C$_{5}$Cl$_{3}$BrOS (P2$_{1}$/c); DD-r2SCANH+SOC; computed smallest direct gap 5.474 eV
Ba2BiTaO6 (C2/m), -3% biaxial strain in the (010) plane; CAM-B3LYP; computed band gap 6.32 eV [observed: Ba2BiTaO6 (R-3): band gap 3.2 eV (film, 40 nm, optical absorption)]
RaCrF$_{6}$ (R$\bar{3}$m); r2SCAN; formation energy -3.33 eV per atom
Zr$_{3}$B$_{2}$ (P4/mbm); r2SCAN; bulk modulus 149 GPa
HfNi$_{4}$S$_{4}$ (I$\bar{4}$2m); r2SCAN+rVV10; volume 16.2 Å³ per atom
SrIn$_{5}$O$_{8}$ (F$\bar{4}$3m); r2SCAN; formation energy -1.95 eV per atom
C10H10Cl2CdN6O2 (P-1), +2.4% biaxial strain in the (001) plane; HSE06+D3; computed smallest direct gap 4.021 eV
RhSn$_{2}$ (Cmce); LDA; computed band gap 0.00 eV [observed: RhSn2 (C16, I4/mcm): band gap 0 eV (a metal, no gap)]